{"compound": "BaPbRu2O6", "space_group": "Imm2", "method": "hybrid DFT (HSE06)", "maximum local spin moment [μB]": 1.084}
{"compound": "BaSb2", "space_group": "P6/mmm", "method": "PET-MAD-S 1.6 (machine-learned potential)", "cell volume per atom [Å³ per atom]": 36.7, "measured": "BaSb2 (P21/m): volume 34.73 Å³/atom (293 K, diffraction)"}
{"compound": "fluorite magnesium fluoride", "method": "DFT (PBE)", "theoretical density [g cm⁻³]": 3.341, "⟨dNN⟩ [Å]": 2.158, "a [Å]": 4.985, "minimum nearest-neighbour distance for Mg [Å]": 2.158, "measured": "MgF2 (sellaite, P42/mnm): density 3.177 g/cm³ (X-ray)"}
{"compound": "Ta3NbO10", "space_group": "Amm2", "system": "uniaxial strain ε = +1.5% along [100]", "method": "DFT (PBE)", "remark": "doubtful", "hole effective mass (harmonic mean over directions) [m_0]": 7.134}
{"compound": "CoPd", "space_group": "Pm-3m", "method": "revPBE", "cell volume per atom [Å³ per atom]": 13.8}
{"compound": "Pb3ZrTi2O9", "space_group": "Pmm2", "system": "+1% (001) biaxial strain", "method": "SevenNet-0+D3(BJ) (machine-learned potential)", "cell volume per atom [Å³ per atom]": 13.7}
{"compound": "CsKPb2Br6", "space_group": "P4/mmm", "method": "HSE06@PBE", "calculated Eg^dir [eV]": 2.126}
{"compound": "SiGe", "space_group": "R-3m", "method": "LAK", "bulk modulus [GPa]": 81}
{"compound": "MnFe2Pd4Ni5", "space_group": "Pmm2", "system": "+1% (001) biaxial strain", "method": "DFT (PBEsol)", "cell volume per atom [Å³ per atom]": 12.4}
{"compound": "cubic CsSrBr3", "space_group": "Pm-3m", "method": "DFT (PBE)", "calculated Eg^dir [eV]": 4.400}
{"compound": "AlCN2", "space_group": "P63/mmc", "method": "optB88-vdW", "remark": "doubtful", "electronic density of states near the Fermi level (within about 0.2 eV) [states/eV per atom]": 0.315}
{"compound": "CrMo3O12", "space_group": "Pm", "method": "rev-vdW-DF2", "conduction-band effective mass [m_0]": 1.45}
{"compound": "PtNi7Si8", "space_group": "Cm", "system": "under 7.5 GPa pressure", "method": "GFN1-xTB (tight binding)", "remark": "doubtful: it relaxed to a cell whose proportions differ from the given one's by over 8%", "cell volume per atom [Å³ per atom]": 13.3}
{"compound": "LaAlO3", "space_group": "P63/mmc", "method": "PET-OMat-S (machine-learned potential)", "energy relative to the I4/mcm phase [meV atom⁻¹]": 219.2}
{"compound": "PbSi7C8", "space_group": "P3m1", "method": "GFN1-xTB (tight binding)", "calculated Eg^dir [eV]": 2.404}
{"compound": "Cs5RbCl6", "space_group": "P2/m", "method": "PET-MAD-S 1.6 (machine-learned potential)", "wavenumber of the lowest-lying optical phonon at the Brillouin zone centre (negative if imaginary) [1/cm]": 22.14}
{"compound": "Ca3P2", "space_group": "P-3m1", "system": "-2% uniaxial strain along [11-20]", "method": "DFT (PBEsol)", "a [Å]": 4.670, "c-axis lattice parameter [Å]": 6.801, "theoretical density [g cm⁻³]": 2.374, "⟨dNN⟩ [Å]": 2.844, "shortest bond length from Ca to its first coordination sphere [Å]": 2.786, "longest Ca–X distance (X = first-shell neighbor) [Å]": 3.539, "measured": "unstrained Ca3P2 (phase not stated): density 2.51 g/cm³"}
{"compound": "Sr2ZrSnO6", "space_group": "I4/m", "system": "-1% (110) biaxial strain", "method": "hybrid DFT (HSE06)", "calculated Eg^dir [eV]": 6.095}
{"compound": "cubic perovskite potassium nickel trifluoride", "method": "PBE+U", "maximum local spin moment [μB]": 1.819, "measured": "ordered moment 2.2 μB (cubic, for Ni, 4.2 K)"}
{"compound": "Li3Co2NiO6", "space_group": "C2/m", "method": "DFT (PBEsol)", "electronic density of states near the Fermi level (within about 0.4 eV) [states/eV per atom]": 0.432, "DOS spin polarization near EF [%]": 39.01, "maximum local spin moment [μB]": 0.822}
{"compound": "CoNi3Si4", "space_group": "Pm", "method": "MS2", "calculated band gap Eg [eV]": 0.00}
{"compound": "LaPb2TaO6", "space_group": "R3", "system": "ordering with R3 symmetry, 59% of pairs unlike", "method": "DFT (PBE)", "hole effective mass (harmonic mean over directions) [m_0]": 1.413, "ΔE relative to the R-3 ordered structure (73% unlike pairs) [meV atom⁻¹]": 18.05}
{"compound": "geikielite (magnesium titanate)", "method": "SevenNet-l3i5 (machine-learned potential)", "formation energy per atom [eV/atom]": -2.96, "measured": "formation enthalpy -1570 kJ/mol (298 K, Kubaschewski's thermochemical tables)"}
{"compound": "MgZnO2", "space_group": "R3m", "system": "+2.4% strain along [11-20], no Poisson relaxation", "method": "HSE06@PBE", "calculated band gap Eg [eV]": 3.23, "measured": "Mg0.5Zn0.5O (alloy): band gap 4.5 eV (film, metastable solid solution)"}